Computed values

Crystal & Symmetry & Case & experimental value & Functional & Remark & Result \\
\hline
ordered Mg$_{0.5}$Zn$_{0.5}$Te$_{0.5}$Se$_{0.5}$ & R3m & - & - & r2SCAN+rVV10 & - & lattice thermal conductivity along a at 300 K by the Boltzmann equation in r2SCAN 15.03 W/(m K); lattice thermal conductivity along b at 300 K by the Boltzmann equation in r2SCAN 15.03 W/(m K); lattice thermal conductivity along c at 300 K by the Boltzmann equation in r2SCAN 11.01 W/(m K); free path beyond which half of the heat is carried at 300 K by the Boltzmann equation in r2SCAN 111.3 nm; mean lattice thermal conductivity with one isotope of each element at 300 K by the Boltzmann equation in r2SCAN 14.35 W/(m K); share of the heat-carrying phonons' scattering that is by four-phonon collisions at 300 K by the Boltzmann equation in r2SCAN 15.0 % \\
Li2PdIn & F-43m & - & - & r²SCAN & - & volume 16.1 Å³/atom \\
CaCd$_{2}$Te$_{3}$ & Cc & - & - & r2SCAN+rVV10 & - & density 4.78 g/cm³; energy above competing phases 135 meV/atom; cohesive energy 2.92 eV/atom \\
Co$_{8}$GaGe$_{7}$ & R3 & double counting: fixed, bands: r2scan, kelvin: 600 & - & r2SCAN+DMFT at 600 K with a fixed double counting & - & resistivity's change with a tenth of the assumed scattering rate 64 % \\
ordered Hg$_{0.5}$Zn$_{0.5}$SnAs$_{2}$ & I$\bar{4}$ & temperature: 300, mass of: Hg, mass: 112.4 & - & Boltzmann equation in r2SCAN+rVV10, with Hg's mass set to 112.4 & without scattering by electrons & mean lattice thermal conductivity at 300 K by the Boltzmann equation in r2SCAN, with one element's mass changed 5.25 W/(m K); lattice thermal conductivity in its best direction at 300 K by the Boltzmann equation in r2SCAN, with one element's mass changed 5.39 W/(m K); lattice thermal conductivity in its worst direction at 300 K by the Boltzmann equation in r2SCAN, with one element's mass changed 4.97 W/(m K); ratio of the best direction's lattice thermal conductivity to the worst's at 300 K by the Boltzmann equation in r2SCAN, with one element's mass changed 1.09; mean lattice thermal conductivity with one isotope of each element at 300 K by the Boltzmann equation in r2SCAN, with one element's mass changed 5.29 W/(m K); lattice thermal conductivity along a at 300 K by the Boltzmann equation in r2SCAN, with one element's mass changed 5.39 W/(m K) \\
Cu$_{2}$O$_{8}$Ti$_{3}$ & C2/m & - & - & r2SCAN+U & - & formation energy -2.45 eV/atom \\
GdNO$_{4}$ & P$\bar{4}$2$_{1}$m & - & - & HSE06 & - & magnetic moment 0.00 μB/atom \\
Tl3P11 & Pbcn & window: 150 450 & - & HSE06 & - & highest vibration at Γ, without the longitudinal shift, in HSE06 458 cm⁻¹ \\
Mo$_{3}$Nb & Fm$\bar{3}$m & (331)-oriented surface & - & r2SCAN+rVV10 & - & surface energy 3.49 J/m2 \\
AuLiTe & F$\bar{4}$3m & - & - & r²SCAN & - & magnetic moment 0.00 μB/atom \\
K$_{4}$Ti$_{2}$(O$_{2}$)$_{2}$F$_{8}$·H$_{2}$O & C2/c & - & volume 14.40 Å³/atom (diffraction) & r2SCAN+rVV10 & - & volume 14.1 Å³/atom \\
Er$_{3}$CSe$_{2}$ & Immm & - & - & r²SCAN & - & formation energy -1.61 eV/atom \\
ordered GeTe$_{0.25}$Se$_{0.75}$ & R3m & (10$\bar{1}$1)-oriented surface & - & r2SCAN+rVV10 & - & surface energy 0.39 J/m2 \\
Sr3Hg2 & P4/mbm & - & - & r²SCAN & - & bulk modulus 25 GPa \\
BaNbS3 & Pm-3m & - & - & r²SCAN & - & bulk modulus 89 GPa \\
ordered Cd$_{0.8}$Zn$_{0.2}$Te & I$\bar{4}$ & - & - & r²SCAN & - & shear modulus 16 GPa; Young's modulus 42 GPa \\